DFT results

Crystal  Space group  Case  Method  Result  experiment
Sc2Se2Te  Immm  at 2 GPa  r2SCAN  cell parameter a 3.941 angstrom; lattice parameter b 5.335 angstrom; lattice constant c 12.38 angstrom; ρ_calc 4.792 g/cm3; ⟨d_NN⟩ 2.714 angstrom; minimum first-shell distance around Sc 2.673 angstrom  -
LiO (lithium peroxide)  P42/mnm  at 12 GPa  r2SCAN  cell parameter a 4.185 angstrom; lattice constant c 3.561 angstrom; ρ_calc 2.443 g/cm3; ⟨d_NN⟩ 1.677 angstrom; minimum first-shell distance around O 1.509 angstrom; maximum distance from O to its first-shell neighbors 1.509 angstrom  LiO (P63/mmc) at ambient pressure: density = 2.3 g/cm³
In4GaPAs4  Imm2  -2.4% uniaxial strain along [010]  r2SCAN  cell parameter a 4.220 angstrom; lattice parameter b 4.126 angstrom; lattice constant c 30.33 angstrom; ρ_calc 5.406 g/cm3; ⟨d_NN⟩ 2.560 angstrom; minimum first-shell distance around In 2.557 angstrom  -
La4Pd2Zn2BC  I4/mmm  -  r2SCAN  cell parameter a 7.610 angstrom; lattice constant c 8.063 angstrom; ρ_calc 6.558 g/cm3; ⟨d_NN⟩ 2.490 angstrom; minimum first-shell distance around B 1.941 angstrom; maximum distance from B to its first-shell neighbors 1.941 angstrom  -
ScTiZr6Cu4  I4mm  +2.4% biaxial strain in the (001) plane  r2SCAN  cell parameter a 4.591 angstrom; lattice constant c 21.74 angstrom; ρ_calc 6.482 g/cm3; ⟨d_NN⟩ 2.828 angstrom; minimum first-shell distance around Sc 2.728 angstrom; maximum distance from Sc to its first-shell neighbors 2.728 angstrom  -
Ac2NOCl  P3m1  -  r2SCAN  cell parameter a 4.232 angstrom; lattice constant c 7.554 angstrom; ρ_calc 7.363 g/cm3; ⟨d_NN⟩ 2.618 angstrom; average bond length from Cl to its 18 closest atoms 3.759 angstrom  -
Hf3Co2Cu  P4/mmm  -  r2SCAN  cell parameter a 3.157 angstrom; lattice constant c 9.488 angstrom; ρ_calc 12.59 g/cm3; ⟨d_NN⟩ 2.725 angstrom  -
InAl2N3  Cmc21  -  r2SCAN  cell parameter a 9.760 angstrom; lattice parameter b 5.612 angstrom; lattice constant c 5.199 angstrom; ρ_calc 4.917 g/cm3; ⟨d_NN⟩ 1.935 angstrom  -
MgO (magnesium oxide)  -  +0.75% uniaxial strain along [111]  r2SCAN  cell parameter a 4.202 angstrom; ρ_calc 3.607 g/cm3; ⟨d_NN⟩ 2.101 angstrom; minimum first-shell distance around Mg 2.101 angstrom; maximum distance from Mg to its first-shell neighbors 2.101 angstrom; average strain perpendicular to the loading direction -0.105 %  unstrained MgO (periclase, Fm-3m): a = 4.2 Å (fully sintered), density = 3.56 g/cm³ (synthetic)
NiCoO2  R-3m  +3.6% biaxial strain in the (0001) plane  r2SCAN  cell parameter a 2.891 angstrom; lattice constant c 16.47 angstrom; ρ_calc 6.254 g/cm3; ⟨d_NN⟩ 1.831 angstrom; minimum first-shell distance around O 1.803 angstrom; maximum distance from O to its first-shell neighbors 1.917 angstrom  -
SnGeSb2S5  R3m  -  rVV10  cell parameter a 3.953 angstrom; lattice constant c 50.07 angstrom; ρ_calc 4.375 g/cm3; ⟨d_NN⟩ 2.694 angstrom  -
ZrS3  P21/m  -3.6% biaxial strain in the (001) plane  r2SCAN+D3(BJ)  cell parameter a 4.949 angstrom; lattice parameter b 3.502 angstrom; lattice constant c 9.163 angstrom; ρ_calc 3.948 g/cm3; ⟨d_NN⟩ 2.324 angstrom; minimum first-shell distance around Zr 2.584 angstrom  ZrS3 (P21/m): a = 5.12, b = 3.62, c = 8.98 Å (powder X-ray diffraction, on the paper's own axes); unstrained ZrS3 (monoclinic, P21/m): density = 3.66 g/cm³ (298 K)